Computed values

Compound & Symmetry & Theory & Result & experimental value \\
\hline
monoclinic MnO8Ta2Zn2 & #15 & HSE06 & volume 11.6 Å³ per atom & volume = 11.48 Å³/atom (diffraction) \\
tetragonal Br7Cs3In2 & #139 & r2SCAN & elongation of the crystal's equilibrium form 1; flatness of the Wulff polyhedron 1.03; ECS sphericity 0.94; proportion of the equilibrium crystal habit covered by {001} faces 15.2 % & - \\
hexagonal GaNV2 & #194 & r²SCAN, harmonic & lowest zone-centre optical mode frequency calculated with r2SCAN (negative if imaginary) 86 1/cm; highest Γ-point phonon frequency without LO-TO splitting (r2SCAN) 599 1/cm; min. cell-doubling phonon freq. (r2SCAN, imaginary as negative) 52 1/cm; r2SCAN most negative phonon frequency (0 if no imaginary modes) 0 1/cm; highest lattice vibrational frequency from the r2SCAN meta-GGA 641 1/cm; average phonon frequency ⟨ω⟩ calculated with r2SCAN 300 1/cm & - \\
rhombohedral Al3Co3Si & #166 & r2SCAN & ΔHf -0.41 eV atom⁻¹ & - \\